Simulation summary

compound & symmetry & system & theory & remark & result & experiment \\
\hline
TiGeO4 & F-43m & at p = 4.5 GPa & MACE-MPA-0+D3(BJ) (machine-learned potential) & - & average volume per atom 22.0 Å³ per atom & - \\
rutile SnO2 & - & +2% [100] uniaxial strain & rigid-ion Morse (force field) & - & average volume per atom 12.0 Å³ per atom & unstrained SnO2 (P42/mnm): volume = 11.92 Å³/atom (diffraction) \\
ScInN2 & P4/mmm & - & WC & - & electron effective mass 0.12 m₀ & - \\
Ni2CoPtAl4 & P4/mmm & - & PBEsol & - & formation energy -0.72 eV atom⁻¹ & - \\
ReMo3S4Se4 & Pm & - & PBE+D3(BJ) & - & ⟨dNN⟩ (Re site, 6-fold coordination) 2.448 Å & - \\
SnGeTe2 & R-3m & - & PBEsol & doubtful: the gap is so narrow that the bands may be crossed or inverted & computed lowest direct band-gap energy E_dir 0.115 eV & - \\
cubic perovskite BaGeO3 & - & Pm-3m starting model & PBEsol & - & formation energy -2.27 eV atom⁻¹ & - \\
Mo6RuNi & Pm-3 & -3% uniaxial strain along [001] & PBEsol & - & average volume per atom 14.4 Å³ per atom & - \\